Simulation summary

We ran BEEF-vdW on YFe3 [R-3m] and found that its spin contribution to the Y magnetic moment is 0.40 μB and its spin contribution to the Fe magnetic moment is 2.46 μB. In the lab, it shows an ordered moment of 1.77 μB (polycrystal, for Fe, 2 K, mean over Fe sites).